DFT results

orthorhombic NiMoO<sub>4</sub> (Cmcm); PBEsol; hole effective mass (harmonic mean over directions) 1.595 m_0; G<sub>VRH</sub> 44.69 GPa; Hill-averaged Young's modulus 111.8 GPa; largest on-site spin moment 1.524 μ_B; Voigt-Reuss-Hill Poisson ratio ν<sub>VRH</sub> 0.250; longitudinal wave velocity of the polycrystalline aggregate 5.212 km/s; vs experiment: NiMoO4 (C2/m): ordered moment = 1.62 μB (for Ni, 1.5 K, neutron powder diffraction)
tetragonal CoNiCu<sub>3</sub> (110) (I4mm), 5.3 Å film; HSE06; calculated energy gap 0.00 eV
rhombohedral TiRuO<sub>3</sub> (R-3), neutral B interstitial (B<sub>i</sub>), 40-atom cell, from the pure elements; LDA (remark: doubtful: it includes the strain energy of another functional's geometry); E<sub>form</sub> 0.94 eV
tetragonal ZnHfN<sub>2</sub> (I-42d), C substitutional on N (C<sub>N</sub>), 1 in 16; r²SCAN; cell parameter a 4.697 Å; unit cell dimension c 9.791 Å; average distance from the impurity site to the 4 nearest atoms 2.097 Å; volume change per atom 0.451 %
orthorhombic ordered Sn<sub>0.6</sub>Si<sub>0.4</sub> (Imm2); r²SCAN; average DOS within approximately ±0.4 eV of the Fermi level 0.069 states/eV per atom
rhombohedral BaBi<sub>2</sub>O<sub>4</sub> (R-3m), two-dimensional crystal, 2 layers; r²SCAN+D3(BJ); calculated energy gap 2.63 eV
monoclinic Hf<sub>6</sub>CuZn<sub>5</sub> (C2/m), Au substitutional on Zn (Au<sub>Zn</sub>) (site 1 of 3), 1 in 10; mBEEF (remark: doubtful: it includes the strain energy of another functional's geometry); substitution energy -0.58 eV
tetragonal Ti<sub>8</sub>N<sub>4</sub>O (P-4m2), neutral vacancy on the Ti sublattice (V<sub>Ti</sub>) (next to 3 N), 26-atom cell; r²SCAN; mean outward relaxation of the nearest neighbours around the defect 0.024 Å; maximum displacement of a host atom from its unrelaxed position 0.180 Å
monoclinic KHgS (001) (C2/m), 7.1 Å film; PBE0@PBE; conduction band minimum below the vacuum level 1.43 eV
GaAl6P4As3 (Imm2), Ge substituting for P (site 2 of 2), 1 in 8; PBE0-1/3 (remark: doubtful); net magnetic moment of the simulation cell (spin only) 0.500 μ_B; largest on-site spin moment 0.103 μ_B
trigonal ordered HfS<sub>1.25</sub>Se<sub>0.75</sub> (P3m1), Nb substitutional on Hf (Nb<sub>Hf</sub>) (site 2 of 4), 1 in 12; r²SCAN+D3(BJ); net magnetic moment of the simulation cell (spin only) 1 μ_B; largest on-site spin moment 0.599 μ_B
cubic Rb<sub>2</sub>NaCrCl<sub>6</sub> (Fm-3m), vanadium substitutional on Cr, 1 in 4; HSE06; calculated E<sub>LUMO</sub> − E<sub>HOMO</sub> 2.980 eV; net magnetic moment of the simulation cell (spin only) 11 μ_B; largest on-site spin moment 2.925 μ_B
orthorhombic Ca<sub>4</sub>NAsTe (Cmcm); HSE12; calculated largest energy gap near the Fermi level 1.790 eV; calculated E<sub>LUMO</sub> − E<sub>HOMO</sub> 1.790 eV
tetragonal ordered Hf<sub>0.5</sub>Ti<sub>0.5</sub>NiGe<sub>2</sub> (P4mm), Ta substitutional on Hf (Ta<sub>Hf</sub>), 1 in 4; r²SCAN; substitution energy 1.04 eV
tetragonal MoB; PBEsol; enthalpy of formation -0.57 eV/atom; vs experiment: formation enthalpy = -104 kJ/mol (at 298 K)
trigonal ordered Ba<sub>0.5</sub>Sr<sub>0.5</sub>ZnSn (P-3m1); HSE06; average DOS within approximately ±0.2 eV of the Fermi level 0.141 states/eV per atom
Pt2NiIn4 (R-3m); r²SCAN; average DOS within approximately ±0.2 eV of the Fermi level 0.497 states/eV per atom
rhombohedral MgSc<sub>4</sub>PdCu<sub>2</sub> (R-3m), In substitutional on Pd (In<sub>Pd</sub>), 1 in 4; HSE06; average DOS within approximately ±0.4 eV of the Fermi level 0.609 states/eV per atom
tetragonal Mg<sub>4</sub>Au<sub>3</sub>Ga (110) (P4/mmm), 11.6 Å film; PET-OMat-S (machine-learned potential); γ<sub>surf</sub> 0.74 J m⁻²
monoclinic CuGe<sub>2</sub>As<sub>3</sub> (010) (Cc), 5.9 Å film; HSE06; calculated energy gap 0.00 eV
monoclinic FeRhS<sub>4</sub> (010) (P2<sub>1</sub>/c), 11.0 Å film; r²SCAN (remark: doubtful: the cells may be in different spin or electronic states, so their differences needn't come from the stated change); workfunction 4.77 eV
Ga8P5As3 (P1), Sb substituting for As (site 3 of 3), 1 in 6; HSE06; calculated largest energy gap near the Fermi level 1.816 eV; calculated E<sub>LUMO</sub> − E<sub>HOMO</sub> 1.816 eV
kotulskite (PdTe) (P63/mmc), neutral Pd interstitial, 32-atom cell; HSE06; average DOS within approximately ±0.4 eV of the Fermi level 0.416 states/eV per atom
cubic ZrPd<sub>3</sub> (Pm-3m), neutral vacancy on the Zr sublattice (V<sub>Zr</sub>), 32-atom cell, Pd-rich; r²SCAN; E<sub>form</sub> -0.54 eV